Computed values

Compound; Space group; Case; Theory; Remark; Result; expt.
tetragonal calcium vanadium oxide (Ca₂VO₄); I4/mmm, tetragonal; -; HSE06; -; "Hill-averaged shear modulus G_H 86.54 GPa; Young's modulus (Voigt–Reuss–Hill average) 218.0 GPa; elastic stiffness c11 281.6 GPa; elastic stiffness c12 53.24 GPa; elastic stiffness c13 98.26 GPa; elastic stiffness c33 306.9 GPa"; -
monoclinic CoMnNi₄ intermetallic; Pm, monoclinic; -; HSE06; -; calculated energy band gap 0.00 eV; -
tetragonal lithium zinc gallium sulfide (LiZn₂GaS₄); I4̄2m, tetragonal; -2.4% biaxial strain in the (100) plane, other dimensions held; HSE06; -; calculated energy band gap 3.93 eV; -
tetragonal cadmium zinc sulfide (Cd₄ZnS₅); I4̄m2, tetragonal; -2.4% biaxial strain in the (001) plane; PET-MAD-S 1.6 (machine-learned potential); -; V/N 23.7 Å^3/atom; -
tetragonal MnFe₅Pd₂ intermetallic; I4/mmm, tetragonal; -; WC; doubtful: it includes the strain energy of another functional's geometry; E_form 0.14 eV per atom; -
monoclinic Cu₂Se₃Si; Cm, monoclinic; Imm2 order; r2SCAN; -; energy difference ΔE with respect to the Cc ordered configuration 8.223 meV per atom; -
tetragonal PtAu₄Li₄ intermetallic; I4/mmm, tetragonal; -; LDA (VWN); -; density of states within about 0.2 eV of the Fermi energy 0.245 states/eV per atom; -
perovskite strontium tin oxide; Pnma, orthorhombic; +3.6% shear strain between [001] and [010]; rigid-ion Morse (force field); -; "E_strained − E_unstrained 4.833 meV per atom; shearing stress (τ) 3.209 GPa"; -
tetragonal NbPt₅Cu₂ intermetallic; I4/mmm, tetragonal; -; LAK; doubtful: the average over energy may be far from the value at the Fermi level itself, and can even change the other way; density of states within about 0.2 eV of the Fermi energy 0.414 states/eV per atom; -
monoclinic Bi₂O₂Se₃Sr₂; C2/m, monoclinic; -; PBEsol; -; V/N 24.0 Å^3/atom; Bi2O2Se3Sr2 (P21/c): volume = 24.33 Å³/atom (295 K, diffraction)
cubic magnesium iridium aluminum silicide (Mg₄Ir₈Al₃Si); Pm3̄m, cubic; -; HSE06; -; calculated energy band gap 0.00 eV; -
PbSnSe2; P-1; -; r2SCAN+rVV10; -; direction-averaged hole mass m_h (harmonic mean) 0.219 mₑ; -
15R-carborundum; R3m, rhombohedral; +1.6% uniaxial strain along [1-100]; LDA; -; direction-averaged hole mass m_h (harmonic mean) 0.594 mₑ; unstrained SiC (6H, P63mc): hole mass = 1 m_e (single overall value)
monoclinic Cr₆In₆NP₂; C2/m, monoclinic; -; PET-OMat-S (machine-learned potential); -; V/N 17.4 Å^3/atom; -
zinc-blende aluminium arsenide; -; -3% biaxial strain in the (001) plane; GW (G0W0 from PBE); -; calculated energy band gap 1.81 eV; unstrained AlAs (F-43m): band gap = 2.16 eV (298 K)
rhombohedral hafnium vanadium chromium nitride (Hf₂VCr₂N₅); R3m, rhombohedral; -; PBEsol; doubtful; net magnetic moment μ 0.22 μ_B/atom; -